First-principles data

Task: estimate the DFT (PBE) result for simple cubic Si.
Answer: cell volume per atom 16.3 Å3/atom
In the lab, Si (Fd-3m) shows a volume of 20.02 Å³/atom (diffraction).